Computed values

r²SCAN gives barium strontium yttrium selenide (BaSrY2Se6) [Cm] an ε_s of 12.
HSE06 gives the Ag-La-Y-Al compound AgLaYAl [F-43m] a single-crystal elastic constant C44 of 35.67 GPa, a Hill-averaged Poisson ratio of 0.291, a longitudinal wave speed c_L in a polycrystal of 4.104 km s⁻¹, a transverse wave speed c_T in a polycrystalline solid of 2.226 km s⁻¹ and a θ_D from the mean sound velocity of 248.0 K.
PBEsol predicts that barium aluminum tantalum oxide (Ba2AlTaO6) [Fm-3m] ([001] axis strained uniaxially by +0.5%) has a calculated direct gap E_g,dir of 3.579 eV.
PET-OMAD-S (machine-learned potential) gives lead tin selenide (PbSnSe2) [P4/mmm] (biaxially strained by -0.8% in the (001) plane) (remark: without LO-TO splitting) a highest-frequency Γ mode without LO–TO splitting of 92 cm^-1.
r²SCAN predicts that francium sodium hydride (Fr2NaH3) [I4/mmm] has a calculated direct gap E_g,dir of 3.005 eV.
r²SCAN predicts that La2GeMoO8 [I-4] (+0.8% biaxial strain in the (001) plane) has an ε_s of 16.
r2SCAN+rVV10 gives VCr3 [Fm-3m] a N(E) within ~0.4 eV of E_F of 0.572 states/eV per atom and a ΔH_mix from the Im-3m end members V and Cr of -66.13 meV/atom.
MS1 predicts that hafnium molybdenum antimonide (Hf2MoSb) [P4/mmm] has a calculated VBM–CBM gap of 0.0 eV.
PBEsol gives calcium zinc oxide (Ca3ZnO4) [Cmmm] an electron band mass of 0.34 m_e.
HSE06 gives Ga4NP2As [Cm] (biaxially strained by +2.4% in the (001) plane) a calculated direct gap E_g,dir of 0.493 eV.
PBEsol predicts that barium strontium oxide (BaSr3O3) [R3m] has a bulk modulus B_0 of 41 GPa.
PBEsol predicts that yttrium silver tin sulfide (YAgSn2S4) [P2/m] ([001] axis strained uniaxially by +2%) (remark: without LO-TO splitting) has a highest-frequency Γ mode without LO–TO splitting of 278 cm^-1.
LDA predicts that Pt2SiGe3 [P3m1] (on the lattice of Sn2SiGe3) has a calculated VBM–CBM gap of 0.0 eV.
r2SCAN+D3(BJ) predicts that Tl2Ga2SSe3 [R3m] has a m_h* (harmonic average over directions) of 0.350 m_e.
PBEsol gives CdGaSbTe [R3m] a formation energy per atom of -0.2 eV per atom.
LAK gives Na2Al2P2S [C2/m] (remark: doubtful: it includes the strain energy of another functional's geometry) a formation energy per atom of -0.9 eV per atom.
PBEsol gives Ca2Au2AsP [P3m1] a lowest Γ-point phonon frequency excluding acoustic modes (imaginary reported as negative) of 25.42 cm^-1.
PBEsol predicts that silver aluminum oxide (AgAlO2) [P6_3/mmc] (biaxially strained by +1% in the (0001) plane) has an atomic volume of 11 Å³ per atom. When unstrained AgAlO2 (P63/mmc) is measured, the volume is 11.09 Å³/atom (diffraction).
r²SCAN gives the Ti-Cd-Cu compound Ti6Cd2Cu [Fmmm] a mass density of 6.191 g/cc, an average nearest-neighbour interatomic distance of 2.777 Å, a unit cell dimension a of 3.976 Å, a b lattice parameter of 11.95 Å, a lattice parameter c of 13.00 Å and a mean interatomic distance between cadmium and its 12 nearest neighbouring atoms of 2.962 Å.
SevenNet-l3i5 (machine-learned potential) gives scandium tin oxide (Sc4SnO8) [C2/m] a shear modulus (VRH average) of 47.09 GPa, a VRH-averaged elastic modulus E of 123.2 GPa, a Hill-averaged Poisson ratio of 0.308, a longitudinal wave speed c_L in a polycrystal of 6.408 km s⁻¹, a transverse wave speed c_T in a polycrystalline solid of 3.375 km s⁻¹ and a θ_D from the mean sound velocity of 475.6 K.
HISS predicts that LaYV2O8 [I-4] has a calculated direct gap E_g,dir of 5.249 eV.
r²SCAN predicts that the Hf-Mo compound Hf5Mo [Cmmm] has a calculated VBM–CBM gap of 0.0 eV.
r2SCAN+D3(BJ)-ATM predicts that Be3CdZn3S7 [R3m] has a calculated direct gap E_g,dir of 2.400 eV.
r²SCAN predicts that the Hf-Ti-Pt compound Hf2TiPt9 [P-3m1] (biaxially strained by -1.5% in the (0001) plane) has an ε_⊥ (normal to the (0001) plane) of 1.087 %.
r²SCAN gives platinum sulfide (Pt3S2) [R32] a N(E) within ~0.2 eV of E_F of 0.350 states/eV per atom.
DD-r2SCANH gives Sn3TeSe5 [R3] (biaxially strained by +1.5% in the (0001) plane) a calculated direct gap E_g,dir of 1.126 eV.
r2SCAN-L gives barium ruthenium rhodium phosphide (BaRuRhP2) [I-4m2] a calculated VBM–CBM gap of 0.0 eV.
r²SCAN gives Ba2SrMg2Sb4 [C2/m] a lowest Γ-point phonon frequency excluding acoustic modes (imaginary reported as negative) of 62.41 cm^-1.
PET-MAD-S 1.6 (machine-learned potential) gives cesium strontium calcium chloride (Cs2SrCaCl6) [Fm-3m] (remark: without LO-TO splitting) a highest-frequency Γ mode without LO–TO splitting of 270 cm^-1.
PBEsol predicts that La4Pb3GeO4 [I4mm] has a mass density of 7.981 g/cc, an average nearest-neighbour interatomic distance of 2.608 Å, a unit cell dimension a of 5.746 Å, a lattice parameter c of 16.56 Å and a mean Ge-site bond distance (CN = 4) of 3.108 Å.
PET-OMAD-S (machine-learned potential) gives the Pt-Zn-Au compound PtZnAu2 [I4/mmm] (remark: doubtful: the cell and its end members may not have kept one structure) an E_mix (ref. PtAu3 and PtZn3, both P4/mmm) of -154.4 meV/atom.
r²SCAN predicts that cadmium indium tin nitride (CdIn2SnN4) [I-42m] (same cell size and shape as CdIn2GeN4) (remark: without LO-TO splitting) has a highest-frequency Γ mode without LO–TO splitting of 704 cm^-1.